Q: What does r2SCAN meta-GGA give for Nb2Cr2C3 (space group C2/m)?
A: The average volume per atom is 11.2 Å³ per atom.

Task: estimate the r2SCAN meta-GGA result for the Ba8Bi4H2O(101) surface (space group I4/mmm).
Answer: surface energy γ 0.51 J m⁻²

Task: estimate the evGW0 from r2SCAN result for chalcopyrite magnesium silicon arsenide.
Answer: lowest direct quasiparticle bandgap at the evGW₀ level 2.18 eV
Experimentally, it has a band gap of 1.83 eV.

Task: estimate the HSE06 hybrid DFT result for Cd2Si2BiAs3 (space group C2).
Answer: ΔE_f -0.07 eV per atom

Q: What does HSE06 hybrid DFT give for Pb3Dy14S24 (space group C2)?
A: The theoretical density is 6.87 g/cm^3 and the formation energy with respect to competing phases is 64 meV per atom.

Q: What does r2SCAN, for the best-conducting or the mean polarisation give for Tm3NiSi3 (space group C2/m) (remark: above a zero of ε1 at 0.50 eV that is too damped to count)?
A: The E_pl of the lowest plasmon mode (best-conducting or average polarization) is 16.15 eV.

Q: What does r2SCAN+rVV10 give for dysprosium trichloride (space group C2/m) (remark: 4f levels left out)?
A: The calculated band gap E_g is 5.09 eV.

Q: What does HSE06 hybrid DFT give for TlSe-type thallium indium telluride?
A: The calculated band gap E_g is 0.94 eV.
In the lab, TlInTe2 (I4/mcm) shows a band gap of 0.86 eV (indirect).

Task: estimate the r2SCAN meta-GGA result for U2NiGe2 (space group C2/m).
Answer: magnetic moment per atom 0.00 Bohr magnetons per atom

Q: What does r2SCAN+rVV10 give for the (120) surface of Zn3MoN4 (space group Pmn21)?
A: The surface energy γ is 1.29 J m⁻².

Task: estimate the full matrix elements in PBEsol, on HSE06's bands result for InAl3Sb4 (space group P-43m).
Answer: electron mobility calculated with full electron–phonon matrix elements 690 cm²/Vs

Task: estimate the r2SCAN meta-GGA result for ZnTiNb2O8 (space group P2).
Answer: bulk elastic modulus 182 GPa

Task: estimate the r2SCAN+rVV10 result for the AgAlGeSe4(101) surface (space group I-4).
Answer: surface energy γ 0.59 J m⁻²

Q: What does r2SCAN+DMFT at 600 K with no U on the anions, paramagnetic, from the conductivity under 0.5 eV give for Ti7WN8 (space group Fm-3m)?
A: The effective plasma frequency ω_p from the DMFT optical spectral weight below 0.5 eV is 7.03 eV.

Q: What does r2SCAN meta-GGA give for the (110) surface of V13Re2 (space group P-1)?
A: The work function Φ is 3.62 eV.

Task: estimate the r2SCAN meta-GGA result for Rh2NbGa (space group I4/mmm).
Answer: r2SCAN electron-phonon resistivity at 300 K in the lowest-resistivity direction, including any SOC correction 16.13 micro-ohm cm